{"formula": "MgTe", "sg": "Fm-3m", "experiment": "MgTe (F-43m): band gap = 3.6 eV", "xc": "PBE+D3", "theoretical band gap [eV]": 0.40}
{"formula": "Cu₂La", "sg": "P6/mmm, no. 191", "case": "under an applied pressure of 2.5 GPa", "xc": "PBEsol", "theoretical band gap [eV]": 0.00}